Calculated properties

a (11-20)-oriented Zn<sub>2</sub>SeTe surface (R3m, no. 160) (4.1 Å film) was studied in DFT-PBEsol, where its electron affinity equals 3.17 eV.
Within DFT (LDA), Sc<sub>2</sub>YN<sub>3</sub> (P-3m1, no. 164) is found to have an a-axis length of 3.230 Å and a lattice parameter c of 7.914 Å.
ScInN2 (Pmm2) was studied in DFT-PBEsol, where its a-axis length equals 3.238 Å, its lattice parameter b equals 4.586 Å and its lattice parameter c equals 9.624 Å.
Within PBE+D3(BJ), an atomically thin sheet of Pb<sub>3</sub>MgI<sub>8</sub> (P2/m, no. 10) (1 layer) is found to have a cleavage energy of 0.20 J/m^2.
An atomically thin sheet of Zr<sub>3</sub>S<sub>4</sub>Se<sub>2</sub> (C2/m, no. 12) (2 layers) was studied in r2SCAN+rVV10, where its theoretical E<sub>g</sub>^dir equals 1.117 eV.
Within DFT (LDA), an atomically thin sheet of tungstenite (tungsten(IV) sulfide) (P6<sub>3</sub>/mmc, no. 194) (2 layers) is found to have an E<sub>vac</sub> − E<sub>VBM</sub> of 5.59 eV. As measured, WS2 (R3m) has an ionisation energy of 5.74 eV (film, 1 layer).
A film, in (0001) orientation, of SnMn<sub>3</sub> (about 8 Å thick, with Fe for the outermost Mn) was studied in vdW-DF-C09, where its density of states within about 0.2 eV of the Fermi energy equals 0.985 states/eV per atom, its degree of spin polarisation around E<sub>F</sub> equals 12.06 % and its maximum spin magnetic moment on a single atom equals 2.138 Bohr magnetons.
Within HSE06@PBE, a (0001)-oriented α-quartz silicon(IV) oxide surface (P3<sub>2</sub>21, no. 154) (14.7 Å film) is found to have a theoretical energy band gap of 5.50 eV. As measured, bulk SiO2 (quartz, P3121) has a band gap of 9.0 eV (approximate).
Within vdW-DF-cx, a (10-10)-oriented magnesium telluride surface (P6<sub>3</sub>mc, no. 186) (8.0 Å film) is found to have an electron affinity of 3.48 eV.
A neutral missing tantalum atom in TaSiC<sub>2</sub> (P3m1, no. 156) (36-atom cell) was studied in DFT-r2SCAN, where its density of states within about 0.4 eV of the Fermi energy equals 0.241 states/eV per atom.
Within WC, a neutral missing sulfur atom (site 1 of 3) in a sheet of Bi<sub>2</sub>Sb<sub>2</sub>SeS<sub>3</sub>Te<sub>2</sub> (20-atom cell) (remark: doubtful) is found to have an electron affinity of 4.52 eV.
Within DFT-HSE06, a (0 1 0)-oriented chalcostibite copper antimony disulphide surface (Pnma, no. 62) (9.6 Å film) is found to have a theoretical energy band gap of 1.47 eV. In experiments on CuSbS2 (Pnma), the optical gap is 1.5 eV (surface oxidised to antimony oxide, optical measurements).
Within SevenNet-l3i5 (machine-learned potential), the (110) surface of chalcopyrite CdGeAs2 (I-42d) (6.3 Å film) is found to have a surface energy σ of 0.47 J/m^2.
A neutral missing nitrogen atom in rock-salt titanium(III) nitride (32-atom cell) was studied in DFT (LDA), where its density of states within about 0.4 eV of the Fermi energy equals 0.410 states/eV per atom.
The (11-20) surface of In2PAs (R3m) (6.3 Å film) was studied in DFT-r2SCAN (remark: doubtful: it includes the strain energy of another functional's geometry), where its surface energy σ equals 0.68 J/m^2.
Tellurium-site phosphorus in MoWS<sub>2</sub>Te<sub>2</sub> (P-6m2, no. 187) (1 in 8) was studied in DFT (LDA) (remark: doubtful: it includes the strain energy of another functional's geometry), where its substitution energy equals -0.08 eV.
Within DFT-PBE, AlIn<sub>2</sub>As<sub>2</sub>Sb (Imm2, no. 44) is found to have a frequency of the lowest Γ-point optical mode (negative values denote imaginary frequencies) of 43.64 1/cm.
L12 Pb<sub>3</sub>La was studied in PET-OMAD-S (machine-learned potential), where its cell volume per atom equals 29.5 A^3/atom. As measured, it has a volume of 29.52 Å³/atom (diffraction).
Within DFT-PBE, a neutral missing carbon atom (next to 1 Si) in Sn<sub>2</sub>Si<sub>3</sub>C<sub>2</sub>Ge<sub>3</sub> (P1, no. 1) (30-atom cell) is found to have a density of states within about 0.4 eV of the Fermi energy of 0.202 states/eV per atom.
a (1 0 0)-oriented RuWN surface (P4/nmm, no. 129) (7.1 Å film) was studied in vdW-DF-C09, where its density of states within about 0.2 eV of the Fermi energy equals 0.651 states/eV per atom.
Within DFT-r2SCAN, BaSr2Si6N2O12 (P-3) is found to have a reciprocal of the direction-averaged inverse hole effective mass of 2.194 m0 and an energy relative to the composition-weighted average of Ba<sub>3</sub>Si<sub>6</sub>N<sub>2</sub>O<sub>12</sub> and Sr<sub>3</sub>Si<sub>6</sub>N<sub>2</sub>O<sub>12</sub> in their P-3 forms of 3.008 meV atom⁻¹.
Ga<sub>4</sub>InAlP<sub>4</sub>As<sub>2</sub> (Cm, no. 8) was studied in DFT-PBEsol (remark: doubtful), where its mean clamped-ion dielectric constant equals 11.18.
Within DFT-PBEsol, sulfur-site antimony (site 2 of 3) in Zn<sub>4</sub>Mg<sub>2</sub>S<sub>3</sub>Te<sub>3</sub> (P3m1, no. 156) (1 in 9) (remark: doubtful: the moment doesn't fit the electron count, so bands are partly filled on this k-mesh) is found to have a total spin magnetic moment of the cell of 0.504 Bohr magnetons and a maximum spin magnetic moment on a single atom of 0.077 Bohr magnetons.
Within DFT-r2SCAN, the (11-20) surface of AuCuSnBi (P3m1) (8.7 Å film) is found to have a density of states within about 0.2 eV of the Fermi energy of 0.412 states/eV per atom.
ScInGa2Al4O12 (P1) was studied in MACE-MPA-0 (machine-learned potential), where its arithmetic mean of the Voigt and Reuss shear moduli equals 72.99 GPa, its Young's modulus (Voigt–Reuss–Hill average) equals 189.8 GPa, its maximum zone-centre vibrational frequency of the computational cell equals 763.5 1/cm, its energy relative to the composition-weighted average of InGaAl<sub>2</sub>O<sub>6</sub> and ScGaAl<sub>2</sub>O<sub>6</sub> in their Cm forms equals 2.640 meV atom⁻¹, its Poisson's ratio ν<sub>H</sub> in the Hill approximation equals 0.300 and its longitudinal sound speed in the polycrystalline material equals 7.565 km/s.
Within HSE06@PBE, a (1 0 0)-oriented AlGa<sub>2</sub>In<sub>3</sub>P<sub>6</sub> surface (C2, no. 5) (18.0 Å film) is found to have an E<sub>vac</sub> − E<sub>VBM</sub> of 5.75 eV.
Within DFT-HSE06, the (110) surface of SiGeO4 (C2221) (15.0 Å film) is found to have an electron affinity of 3.73 eV.
RbO (Immm) was studied in DFT-PBEsol, where its maximum zone-centre vibrational frequency of the computational cell equals 841.6 1/cm.
An atomically thin sheet of Mo<sub>3</sub>TaSe<sub>8</sub> was studied in r2SCAN+rVV10, where its WF equals 5.50 eV.
a (0001)-oriented Al<sub>2</sub>Ni<sub>9</sub>Ge surface (P-3m1, no. 164) (18.3 Å film) was studied in DFT-r2SCAN (remark: doubtful), where its WF equals 4.87 eV.
Within DFT (LDA), the (11-20) surface of CdHgSe2 (P3m1) (4.4 Å film) is found to have an E<sub>vac</sub> − E<sub>VBM</sub> of 5.95 eV.
yttrium tetraboride (P4/mbm, no. 127) was studied in DFT (LDA), where its enthalpy of formation equals -0.64 eV atom⁻¹. When YB4 (P4/mbm) is measured, the formation enthalpy is -261.7 kJ/mol (UB4 type, 298 K, reaction calorimetry with Pt).